[DFT-LDA] Ga3AlAs4 (P3m1), neutral Al-on-Ga antisite (site 1 of 3), 32-atom cell, from the pure elements (remark: doubtful): energy of formation = -0.35 eV
[optB88-vdW] WMo3Te8 (Imm2), neutral W-on-Mo antisite (site 2 of 2), 24-atom cell, from the pure elements (remark: doubtful: it includes the strain energy of another functional's geometry): energy of formation = 0.69 eV
[PET-OMat-S (machine-learned potential)] ordered Ta0.75Nb0.25C (Pm-3m, no. 221), neutral vacancy on the tantalum sublattice (VTa), vs. pure elements, 32 atoms/cell: energy of formation = 3.76 eV
[DFT-LDA] scandium oxide (R-3c, no. 167), neutral scandium self-interstitial (Sc(i)), O-rich environment, 40 atoms per supercell (remark: doubtful: it includes the strain energy of another functional's geometry): energy of formation = 10.96 eV
[r2SCAN+rVV10] Ta3NbSi4C8 (I-4m2, no. 119), neutral silicon on the tantalum site (SiTa) (site 2 of 2), vs. pure elements, 32 atoms/cell (remark: doubtful: it includes the strain energy of another functional's geometry): energy of formation = -0.91 eV
[PET-OMat-S (machine-learned potential)] In2Al3P5 (Cm), neutral P vacancy (site 1 of 3), 30-atom cell, from the pure elements: energy of formation = 3.33 eV
[DFT (PBE)] beta-silicon nitride, neutral vacancy on the nitrogen sublattice (VN) (site 1 of 2), Si-rich environment, 28 atoms per supercell: energy of formation = 3.39 eV
[DFT (PBEsol)] Zn3CdAs8 (C222), neutral Cd-on-Zn antisite (site 2 of 2), 24-atom cell, from the pure elements: energy of formation = 0.16 eV
[DFT (PBE)] copper thiophosphate (Pmn21, no. 31), neutral hydrogen at an interstitial site (H(i)), vs. pure elements, 32 atoms/cell (remark: doubtful: it includes the strain energy of another functional's geometry): energy of formation = 1.55 eV
[r2SCAN+rVV10] Mo2SSe2Te (P3m1), neutral Te interstitial, 24-atom cell, from the pure elements (remark: doubtful: it includes the strain energy of another functional's geometry): energy of formation = 4.44 eV
[DFT-LDA] bcc lithium, neutral lattice vacancy (VLi), vs. pure elements, 54 atoms/cell (remark: doubtful: it includes the strain energy of another functional's geometry): energy of formation = 0.61 eV [lab value: Li (Im-3m): vacancy formation energy = 0.48 eV (high end of differing experimental values)]
[r2SCAN meta-GGA] LaGa2 (Cmmm, no. 65), neutral oxygen at an interstitial site (O(i)), 24-atom supercell at -2.4% equibiaxial strain parallel to (11-20), Ga-rich growth conditions (remark: doubtful: it includes the strain energy of another functional's geometry): energy of formation = -3.67 eV
[PW91] ordered Ga1.5Al0.5O3 (R3, no. 146), neutral gallium on the aluminum site (GaAl), vs. pure elements, 40 atoms/cell (remark: doubtful: it includes the strain energy of another functional's geometry): energy of formation = 3.45 eV
[DFT-LDA] MoAsI (P63mc, no. 186), neutral iodine on the molybdenum site (IMo), vs. pure elements, 24 atoms/cell (remark: doubtful: it includes the strain energy of another functional's geometry): energy of formation = 1.34 eV
[DFT-LDA] aluminum nitride, neutral vacancy on the aluminum sublattice (VAl), N-rich environment, 36 atoms per supercell: energy of formation = 6.72 eV
[TPSS] Cr (Im-3m), neutral Cr vacancy, 32-atom cell, from the pure elements (remark: doubtful: it includes the strain energy of another functional's geometry): energy of formation = 3.26 eV [lab value: Cr (Im-3m): vacancy formation energy = 2 eV (give or take 0.2, from 296 to 2,049 K, by positron annihilation)]